We ran r2SCAN+rVV10 on potassium ruthenate (K2RuO4) (Pnma) and found that its site magnetic moment (max.) is 0.79 μ_B, its spontaneous magnetization is 0.00 T and its energy advantage of parallel spin alignment over the best alternative arrangement is -6 meV per magnetic atom.
We ran G0W0 with the Wannier-Mott model (from r2SCAN) on Rb2PtC2 (P-3m1) and found that its lowest direct exciton energy (G0W0+BSE) is 1.94 eV.
When CsMnHfF7 (Amm2) is calculated with r2SCAN+U, the cell volume per atom is 16 Å3/atom.
We ran r2SCAN+rVV10 on CuSe2Cl6 (P-1) and found that its theoretical density is 3.12 g/cm³, its formation energy with respect to competing phases is 57 meV/atom and its cohesive energy (E_coh) is 2.44 eV/atom.
When lithium beryllium phosphate (LiBePO4) (Pc) is calculated with r2SCAN meta-GGA, the formation energy per atom is -2.7 eV/atom.
We ran r2SCAN meta-GGA on Ag2FeO2 (P-3m1) and found that its net magnetic moment μ is 0.0 μB/atom.
Experimentally, Rb2C2O4 (Pbam) has a volume of 16.09 Å³/atom (diffraction). When beta-rubidium oxalate is calculated with HSE06 hybrid DFT, the cell volume per atom is 17 Å3/atom.
When dibarium silicide (Ba2Si) (P6_3/mmc) is calculated with GGA-PBE, the cell volume per atom is 37 Å3/atom.
We ran r2SCAN+rVV10 on NaAg3HfTe4 (P-43m) and found that its net magnetic moment μ is 0.0 μB/atom.
When Ba2FeWO6 (Fm-3m) is calculated with r2SCAN meta-GGA, the theoretical density is 7.64 g/cm³, the formation energy with respect to competing phases is -2 meV/atom, the cohesive energy (E_coh) is 6.04 eV/atom and the Fermi-level density of states is 0.22 per eV per atom.
When HfNF (P4/nmm) is calculated with r2SCAN meta-GGA, the formation energy per atom is -2.8 eV/atom.
When Na4NiO4 (P-1) is calculated with r2SCAN meta-GGA, the net magnetic moment μ is 0.2 μB/atom.
When Ca4MnS5 (R-3m) is calculated with r2SCAN meta-GGA, the net magnetic moment μ is 0.0 μB/atom.
When ThCr2Si2-type LuIr2Si2 is calculated with r2SCAN meta-GGA, the formation energy per atom is -1.1 eV/atom.
We ran r2SCAN meta-GGA on SrSnSiO5 (C2/c) and found that its theoretical density is 5.05 g/cm³, its formation energy with respect to competing phases is 7 meV/atom and its cohesive energy (E_coh) is 5.73 eV/atom.
We ran r2SCAN+U on Mn2GeIrO6 (R3) and found that its calculated band gap is 0.0 eV.
When Mn2FeZnC (P4/mmm) (double counting: fixed, kelvin: 600) is calculated with PBEsol+DMFT at 600 K with a fixed double counting, paramagnetic, the DMFT gap in the paramagnetic phase is 0.0 eV, the largest dynamically screened local magnetic moment along a single axis in the paramagnetic phase (DMFT) is 2.7 μ_B and the max. local √⟨m_z²⟩ (DMFT) is 3.09 μ_B.
When Li2ZnGe3 (P3m1) is calculated with r2SCAN meta-GGA, the formation energy per atom is -0.2 eV/atom.
When BeAlReO6 (P-42_1m) is calculated with r2SCAN+rVV10, the modulus of rigidity is 32.7 GPa and the modulus of elasticity is 83.5 GPa.
We ran HSE06 hybrid DFT on OH2BrCl3 (Cm) and found that its calculated direct band gap is 3.47 eV.
When niobium tetrafluoride (NbF4) (I4/mmm) is calculated with r2SCAN meta-GGA, the formation energy per atom is -3.2 eV/atom.
We ran r2SCAN meta-GGA on half-Heusler ZrNiSi and found that its theoretical density is 6.08 g/cm³, its formation energy with respect to competing phases is 60 meV/atom and its cohesive energy (E_coh) is 5.88 eV/atom.
We ran r2SCAN meta-GGA on WO2Cl (Imm2) and found that its formation energy per atom is -1.8 eV/atom.
When Rb2Hg3Te4 (Ibam) is calculated with r2SCAN+rVV10, the cell volume per atom is 36 Å3/atom.